Simulation summary

When cubic CaO$_{4}$S (No. 216) is calculated with GW (G0W0@PBEsol), the calculated VBM–CBM gap is 8.13 eV.
We ran PET-OMat-S (machine-learned potential) on trigonal Ge$_{2}$PbSn (No. 156) and found that its min. optical phonon freq. at Γ (imag. as negative) is 22.63 cm^-1.
When trigonal AgW$_{2}$ (No. 164) is calculated with PBEsol+SOC, the electronic density of states near the Fermi level (within about 0.2 eV) is 0.714 states/eV per atom and the average electron speed at the Fermi level is 4.135 10⁵ m/s.
When rhombohedral Hg$_{6}$SSe$_{5}$ (No. 146) is calculated with SevenNet-l3i5 (machine-learned potential) (remark: without LO-TO splitting), the highest phonon wavenumber at q = 0 (without LO–TO splitting) is 221 cm^-1.
When Lu2Sn2O7 (Fd-3m) is calculated with r2SCAN, the calculated VBM–CBM gap is 3.41 eV.
We ran r2SCAN on cubic CuLi$_{2}$Sb (No. 225) (constrained to the NaLi$_{2}$Sb lattice) and found that its min. optical phonon freq. at Γ (imag. as negative) is -76.86 cm^-1.
When tetragonal ordered Hf$_{0.5}$Ti$_{0.5}$O$_{2}$ (No. 119) (sheared by +1.5% between the [110] and [001] axes) is calculated with PBE (remark: doubtful: the cells may differ in a second way, such as a distortion that only some of them made, so their differences needn't come from the stated change), the total energy per atom referenced to zero strain is -1.204 meV per atom and the shearing stress (τ) is 0.842 GPa.
We ran PBE on rhombohedral ordered Ga$_{0.5}$Al$_{1.5}$O$_{3}$ (No. 146) and found that its calculated VBM–CBM gap is 4.87 eV. In experiments on Ga0.5Al1.5O3 (alloy, R-3c), the band gap is 7.88 eV (film, XPS energy-loss onset).
We ran WC on rhombohedral KLiNb$_{2}$O$_{6}$ (No. 160) (R3m ordering, 70% unlike pairs) and found that its orientationally averaged effective hole mass (harmonic average) is 2.130 m0.
When tetragonal LiSb$_{2}$SnTl (No. 115) is calculated with RPBE, the electronic density of states near the Fermi level (within about 0.2 eV) is 0.270 states/eV per atom.
When cubic AlBTi$_{3}$ (No. 221) (-1.2% strain applied along the [110] axis) is calculated with PBE, the V/N is 15.5 Å3/atom.
When a two-dimensional crystal of HfPtS$_{4}$ is calculated with PBE, the valence band maximum below the vacuum level is 5.96 eV.
When rhombohedral ordered Ta$_{0.5}$Nb$_{0.5}$Co$_{2}$ (No. 166) (spin-unpolarized) is calculated with PBEsol, the V/N is 12.3 Å3/atom.
We ran MACE-MPA-0 (machine-learned potential) on alpha-OTi and found that its V/N is 10.8 Å3/atom. Experimentally, it has a volume of 10.80 Å³/atom (diffraction).
We ran GLLB-SC on Sr2SnS4 (Ama2) (-2% uniaxial strain along [100]) and found that its calculated VBM–CBM gap is 4.52 eV.
When tetragonal Ga$_{3}$Te$_{4}$Y (No. 97) is calculated with r2SCAN, the V/N is 27.0 Å3/atom.
When La2MnSiO6 (P-1) is calculated with r2SCAN (remark: not the ground state), the max. atomic spin moment m$_{s}$ is 4.147 μB.
We ran PBE on monoclinic ordered Sc$_{0.8}$In$_{0.2}$N (No. 12) (under biaxial strain of +2% in the (001) plane, other dimensions fixed) and found that its calculated VBM–CBM gap is 0.68 eV.
We ran PBEsol on monoclinic AsGa$_{5}$P$_{2}$Sb$_{2}$ (No. 8) (-1.5% strain applied along the [001] axis) and found that its V/N is 23.5 Å3/atom.
We ran PBE on Ta4TiNbC2N4 (P3m1) (remark: doubtful) and found that its total magnetic moment per atom is 0.05 μB per atom.
We ran MACE-MPA-0 (machine-learned potential) on hexagonal BOScTa (No. 187) and found that its elastic tensor component C$_{44}$ is 126.1 GPa.
We ran PBEsol on orthorhombic BaO$_{6}$PbZr$_{2}$ (No. 38) (biaxially strained by +1.5% in the (001) plane) and found that its unit-cell edge length a is 8.451 angstrom, its b is 5.976 angstrom, its lattice constant c is 5.887 angstrom, its volumetric mass density is 6.958 g/cm3, its mean nearest-neighbour (NN) spacing is 2.177 angstrom and its minimum first-shell coordination distance d$_{min}$ of Zr is 2.051 angstrom.
We ran r2SCAN on rhombohedral AlN$_{3}$Sc$_{2}$ (No. 146) and found that its orientationally averaged effective hole mass (harmonic average) is 0.539 m0, its VRH shear modulus G is 65.29 GPa, its isotropic Young's modulus in the Voigt–Reuss–Hill (VRH) scheme is 171.7 GPa, its elastic tensor component C$_{11}$ is 265.5 GPa and its elastic tensor component C$_{12}$ is 171.8 GPa.
When monoclinic BaF$_{6}$LiMn (No. 9) is calculated with PBE+U, the total magnetic moment per atom is 0.44 μB per atom.